Simulation summary

Compound & Space group & Case & Method & Calculated direct gap Eg,dir [eV] & experiment \\
\hline
O2Si & P6_322, No. 182 & -0.8% uniaxial strain along [11-20] & TASK & 8.649 & unstrained O2Si (P42/mnm): optical gap = 8.75 eV (single crystal, 290 K, optical absorption threshold) \\
Na2LaReN4 & I-4 & - & HSEsol & 2.822 & - \\
InMgO6ScSi & R3, No. 146 & on the lattice of MgAlInSiO6 & HSE12s & 6.052 & - \\
CdS & P4_2/mnm, No. 136 & - & DFT-LDA & 0.981 & CdS (P63mc): band gap = 2.45 eV (298 K) \\
monoclinic Ga2Se3 & - & +2% uniaxial strain along [001], other dimensions held & HSEsol & 1.968 & unstrained Ga2Se3 (β, Cc): band gap = 1.98 eV (300 K, electrical) \\
Bi2Sb4SeTe8 & Cm, No. 8 & - & HSE06+D3 & 0.626 & - \\
AlN & Fmm2, No. 42 & - & DFT-LDA & 2.028 & AlN (F-43m): smallest direct gap = 5.93 eV (film, spectroscopic ellipsometry) \\
BaSrGa2F10 & C2 & - & sX-LDA & 8.413 & - \\